Simulation summary

PBE+D3(BJ) predicts that 1T-TaS2 has a volume of 18.5 Å³/atom. Experimentally, TaS2 (Fmm2) has a volume of 35.06 Å³/atom (diffraction).

mBJ predicts that Mg3ZnS4 [P-1] has a calculated E_gap of 3.04 eV.